Pt2HfO6 in Pnnm, No. 58 by DFT (r2SCAN) → average volume per atom 11 Å³ per atom
Cs4ZnP2 in R-3m, No. 166 by hybrid DFT (HSE06) → average volume per atom 44 Å³ per atom
TlNbO2Cl2 in Amm2, No. 38 by r2SCAN+rVV10 → average volume per atom 21 Å³ per atom
CaMgScN2 in P3m1, No. 156 by DFT (r2SCAN) → average volume per atom 16 Å³ per atom
RhBO3 in P63/m, No. 176 by DFT (r2SCAN) → average volume per atom 10 Å³ per atom
ordered Mg0.5Hg0.5S in P-4m2, No. 115 by hybrid DFT (HSE06) → average volume per atom 24 Å³ per atom
PbSn2O6 in P21/c by DFT (r2SCAN) → average volume per atom 13 Å³ per atom
AgRh2Ir3Sb4Te2Se6 in P-3 by DFT (LDA) → average volume per atom 20 Å³ per atom
Sc3Ru4Sn in R3, No. 146 by DFT (r2SCAN) → average volume per atom 17 Å³ per atom
Rb4NaGaP2 in Ibam, No. 72 by DFT (r2SCAN) → average volume per atom 43 Å³ per atom
nickel sulphide (NiS) in P42/m, No. 84 by DFT (r2SCAN) → average volume per atom 14 Å³ per atom [experimental value: NiS (R3m): volume 14.02 Å³/atom (diffraction)]
Cu3Ag3Sn4Si6P12 in R3m, No. 160 by DFT (r2SCAN) → average volume per atom 19 Å³ per atom